Compound & Space group & Functional & Remark & Net moment [μB per atom] & experimental value \\
\hline
Ca$_3$CoRhO$_6$ & R$\bar{3}$c & HSE06 & - & 0.00 & saturation moment per atom = 0.3636 μB (in a saturating field, field-induced saturation magnetisation) \\
Ba$_3$FeSbO$_7$ & Cmcm & r²SCAN+U & - & 0.00 & - \\
SrLa3MgGaO8 & Amm2 & HSE06 & - & 0.00 & - \\
Ti$_4$NbCo$_5$ & P4/mmm & PBEsol & the magnetic order is undecided & 0.00 & - \\
chalcopyrite LISe & - & HSE06 & - & 0.00 & - \\
Zr$_{15}$VO$_{32}$ & P1 & r²SCAN+U & the magnetic order is undecided & 0.02 & - \\
MgAl$_2$Ge$_2$ & P$\bar{3}$m1 & r2SCAN & - & 0.00 & - \\
RbNaPbO3 & Cmcm & HSEsol & - & 0.00 & - \\